Computed values

- Sc4Zr5 (space group I4/mmm), (110) face, 20.2 Å thick film: HISS theoretical band gap 0.00 eV
- NdRh2B2C (space group I4/mmm): PBEsol+SOC theoretical band gap 0.00 eV
- NaLiAl2Se4 (space group I-4): evGW@r²SCAN theoretical band gap 5.04 eV
- triclinic IrTe2, (001) face, 8.5 Å thick film: HSE theoretical band gap 0.00 eV [observed: bulk IrTe2 (C2/m): band gap = 0 eV (a metal, no gap)]
- La2PbI2 (space group P-3m1), freestanding sheet, 1L: HSE06+D3(BJ) theoretical band gap 0.60 eV
- MoAlSb, slab model of the (100) surface, approx. thickness 9 Å, Tl instead of the outermost Al: GGA-PBEsol theoretical band gap 0.00 eV
- Pb5SSe3Te (space group Cm), (010) face, 8.7 Å thick film: HISS theoretical band gap 1.88 eV
- Rb2MnI6 (space group Fm-3m), (111) face, 6.4 Å thick film: HSE theoretical band gap 0.52 eV